TaNbO$_{4}$ (I4$_{1}$) by r2SCAN => electronic permittivity by r2SCAN 10.91
SrTe(100) (Fm$\bar{3}$m) with a ZnGeAs$_{2}$(110) (I$\bar{4}$2d) overlayer by r2SCAN+rVV10 => work of separation 0.390 J/m², shortest distance across 2.69 Å, interface dipole 1.36 eV
cesium zirconate (Cmcm) by r2SCAN => energy of formation -2.67 eV/atom
Ba$_{2}$HfS$_{4}$(001) (I4/mmm) with a Cu(100) (Fm$\bar{3}$m) overlayer by r2SCAN+rVV10 => shortest distance across 2.40 Å, interface dipole 1.68 eV
NaTa$_{0.75}$Nb$_{0.25}$O$_{3}$–SrSn$_{0.25}$Ti$_{0.75}$O$_{3}$ heterointerface on a (001) SrTiO$_{3}$ substrate by a dielectric-dependent hybrid + SOC => hole barrier from the first layer into the second -0.234 eV, calculated first layer's gap 4.07 eV, calculated second layer's gap 3.81 eV
Fm-3m Ag(100) on P21/c La2SiO5(010), fit 3 by r2SCAN+rVV10 => shortest distance across 2.21 Å, interface dipole 0.811 eV
Rh(001) on Al2O3(0001) (corundum structure) by r2SCAN+rVV10 with HSE06 band edges => electron barrier 5.48 eV
P42/mnm MoO2(100) on P4/mmm PdHg(110) by r2SCAN+rVV10 => work of separation 0.630 J/m², shortest distance across 2.40 Å, contact potential 1.61 eV
RbSmO$_{2}$(10$\bar{1}$4) (R$\bar{3}$m) with a Ba$_{2}$ZnSb$_{2}$(110) (Ibam) overlayer by r2SCAN+rVV10 => work of separation 0.504 J/m², shortest distance across 2.50 Å, interface dipole 0.656 eV
LaOI/In2Se3-oct van der Waals heterostructure by r2SCAN+rVV10 => binding energy 10.8 meV/Å², spacing 3.64 Å, interface dipole -0.105 eV
Al$_{2}$O$_{3}$(0001) (R$\bar{3}$c) with a ThCu$_{2}$P$_{2}$(0001) (P$\bar{3}$m1) overlayer by r2SCAN+rVV10 => work of separation 0.857 J/m², shortest distance across 2.05 Å, interface dipole -0.172 eV
YAlO$_{3}$(110) (Pnma) with a NiAs(10$\bar{1}$0) (P6$_{3}$/mmc) overlayer, coincidence cell 2 by r2SCAN+rVV10 (remark: this method failed a lab check: work of separation) => work of separation 0.625 J/m²
Y$_{5}$Ge$_{3}$ (P6$_{3}$/mcm) by r2SCAN => energy of formation -0.93 eV/atom; vs experimental value: formation enthalpy -718.4 kJ/mol (298.15 K)
NaF(100) (Fm$\bar{3}$m) with a Cs$_{2}$PtC$_{2}$(11$\bar{2}$0) (P$\bar{3}$m1) overlayer by r2SCAN+rVV10 => work of separation 0.327 J/m², shortest distance across 2.74 Å, interface dipole -0.218 eV
Fm-3m SnTe(100) on I4/mmm Ba2SnO4(001) by r2SCAN+rVV10 => work of separation 0.535 J/m², shortest distance across 2.08 Å, interface dipole 1.69 eV
R-3m Sb(0001) on I41/a CaWO4(001) by r2SCAN+rVV10 (remark: this method failed a lab check: work of separation) => work of separation 0.291 J/m²